carbon (C) (Fmmm, No. 69), ε = +2% along [100], all other strain components zero / DFT-LDA / calculated band-gap energy: 0.0 eV; vs measured: unstrained C (diamond, Fd-3m): band gap 5.47 eV (300 K)
MnFeGa2F10 (C2/m), +3% biaxial strain in the (001) plane / GGA-PBE / cell volume per atom: 14 Å³ per atom
demicheleite-(Cl) (bismuth sulfide chloride) (Pnma, No. 62) / r²SCAN+rVV10 / m_e*: 0.73 m₀
zinc-blende indium(III) phosphide (F-43m, No. 216) / PBE+D3(BJ) / calculated lowest direct bandgap: 0.623 eV; vs measured: band gap 1.35 eV (300 K)
rhombohedral barium titanium oxide (R3m, No. 160) / PBE+U / cell volume per atom: 13 Å³ per atom; vs measured: volume 12.84 Å³/atom (diffraction)
Ag5AsS4 (Cmc2_1, No. 36) / GGA-PBEsol / volumetric mass density: 6.286 g/cm^3 / mean distance to the closest neighbouring atom: 2.398 angstrom / unit-cell edge length a: 7.537 angstrom / cell parameter along the b axis: 11.90 angstrom / lattice parameter c: 8.752 angstrom / average of the 3 shortest interatomic distances from the As site: 2.290 angstrom
HfSiO4 (Pmmm), at 5 GPa / HSE06@PBE / calculated lowest direct bandgap: 3.918 eV
SnCdO2 (P4mm, No. 99), 1 GPa / rev-vdW-DF2 / change in cell volume: -2.574 %
BiSb3SeTe5 (R3m, No. 160), [100], [010] shear strain component = +0.75% / DFT-LDA (remark: doubtful: the gap is so narrow that the bands may be crossed or inverted) / calculated lowest direct bandgap: 0.060 eV
ordered MgS0.6Se0.4 (R3m, No. 160) / r²SCAN / calculated lowest direct bandgap: 3.284 eV
SrMnSi3O9 (P-6c2, No. 188) / PBE+U / unit-cell edge length a: 6.533 angstrom / lattice parameter c: 9.781 angstrom
PbHfO2S (P4/mmm), at 3 GPa / GGA-PBE / unit-cell edge length a: 4.104 angstrom / lattice parameter c: 5.125 angstrom / volumetric mass density: 8.652 g/cm^3 / mean distance to the closest neighbouring atom: 2.324 angstrom / minimum distance from Hf to its nearest neighbors: 2.052 angstrom / maximum distance from Hf to its first-shell neighbors: 2.052 angstrom
Li2PdH4 (I4/mmm, No. 139), (001)-plane biaxial strain: -3% / GGA-PBE / low-frequency dielectric constant: 9
In2Ga3AlN6 (Cm, No. 8), (001)-plane biaxial strain: +1.5% / DFT-LDA / harmonic average of the effective mass of holes over crystal directions: 0.348 m₀
Au10CdSn (C2, No. 5) / SevenNet-l3i5 (machine-learned potential) / formation energy per atom: -0.1 eV per atom
TiMo2SnSe8 (C2/m, No. 12) / GGA-PBEsol / volumetric mass density: 6.154 g/cm^3 / mean distance to the closest neighbouring atom: 2.542 angstrom / unit-cell edge length a: 11.88 angstrom / cell parameter along the b axis: 6.722 angstrom / lattice parameter c: 7.756 angstrom / conventional-cell β: 120.4 degrees
Na2ZnBr4 (Pnma), -0.8% biaxial strain in the (001) plane / GGA-PBEsol / harmonic average of the effective mass of holes over crystal directions: 1.051 m₀ / elastic strain energy: 0.415 meV atom⁻¹ / average in-plane normal stress (+ tensile, − compressive): -0.178 GPa
In2NAs (R3m, No. 160) / PW91 / D(E) averaged from about 0.2 eV below to about 0.2 eV above E_F: 0.197 states/eV per atom
ordered ZnS0.5Se0.5 (P3m1, No. 156), (0001)-plane biaxial strain: -1% / Stillinger-Weber (force field) / cell volume per atom: 21 Å³ per atom
ScNbH2 (Pmmm, No. 47) / r²SCAN (remark: doubtful: it includes the strain energy of another functional's geometry) / formation energy per atom: -0.4 eV per atom
rock-salt strontia, 10 GPa / GGA-PBE (remark: without LO-TO splitting) / top zone-centre optical mode: 262 1/cm; vs measured: SrO (Fm-3m) at ambient pressure: highest zone-centre phonon 227 cm⁻¹ (infrared dielectric response)
ScB5P6 (P-62m, No. 189) / DFT-LDA / cell volume per atom: 15 Å³ per atom
Ba3ZrSn2O9 (Cmmm, No. 65) / r²SCAN (remark: doubtful) / harmonic average of the effective mass of holes over crystal directions: 1.169 m₀
wurtzite cadmium(II) selenide / SCAN / single-crystal elastic constant C11: -92.38 GPa / single-crystal elastic constant C12: 208.6 GPa / single-crystal elastic constant C13: 38.75 GPa / single-crystal elastic constant C33: 81.36 GPa / single-crystal elastic constant C44: 12.00 GPa; vs measured: C11 74.9 GPa (single crystal, 300 K), C12 45.2 GPa (hexagonal, single crystal, constant electric field), C13 39.3 GPa (hexagonal, single crystal, constant electric field), C33 83.55 GPa (hexagonal, single crystal, 298 K), C44 13.4 GPa (hexagonal, single crystal, 298 K)